Calculated properties

the (112̄0) In₄NP₂As surface (#160) (slab thickness = 4.1 Å) was studied in DFT-PBE, where its mean nearest-neighbor separation equals 2.371 Å, its film thickness (nucleus to nucleus) equals 2.921 Å and its shortest nearest-neighbor distance equals 2.083 Å. the (111) antifluorite sodium telluride surface (slab thickness = 12.3 Å) was studied in DFT (r2SCAN) (remark: doubtful: it includes the strain energy of another functional's geometry), where its surface energy γ equals 0.21 J m⁻². Within r2SCAN+rVV10, the (100) surface of HInO2 (Pmn21) (13.3 Å film) is found to have a calculated bandgap of 2.24 eV. Measurements on HInO2 (Pmn21) find an optical gap of 3.7 eV (at an unstated temperature, by diffuse reflectance, on a powder). CsRbZn2Br6 (P-6m2) was studied in DFT-PBEsol (remark: doubtful), where its hole eff. mass (directional harmonic avg.) equals 0.996 m_e. Within SCAN, the (010) WMoGeSi₃ surface (#38) (slab thickness = 9.1 Å) is found to have a work function of 4.34 eV. A 2D slab of Na₂ReI₃Br₃ was studied in DFT-PBE (remark: doubtful: it includes the strain energy of another functional's geometry), where its mixing enthalpy ΔH_mix with respect to Na₂ReI₆ and Na₂ReBr₆ in the same 2D structure equals 2.278 meV atom⁻¹. Within CHGNet 0.3.0 (machine-learned potential), TiPdGe (#189) is found to have a volume of 15.9 A^3/atom. In the lab, it shows a volume of 15.52 Å³/atom (293 K, diffraction). Within rSCAN, the (010) Ga₃AlAs₃Sb surface (#8) (slab thickness = 4.1 Å) is found to have a calculated bandgap of 1.78 eV. the (112̄0) TiMoC surface (#156) (slab thickness = 4.5 Å) was studied in RPBE (remark: doubtful: it includes the strain energy of another functional's geometry), where its surface energy γ equals 2.87 J m⁻². The (110) facet of galena (lead(II) sulfide) (#225) (slab thickness = 14.6 Å) was studied in DFT-PBEsol, where its calculated bandgap equals 0.00 eV. In the lab, bulk PbS (Fm-3m) shows a band gap of 0.41 eV (direct). A sheet of ZnGa2P2I2 was studied in HSEsol (remark: doubtful: the step to a band edge, which was taken from another method's bands, may not hold here), where its ionization potential equals 6.18 eV. P substituting for Se in MoNbS2Se2 (P-6m2) (1 in 8) was studied in DFT-PBE (remark: doubtful: it includes the strain energy of another functional's geometry), where its energy of substitution equals 1.29 eV.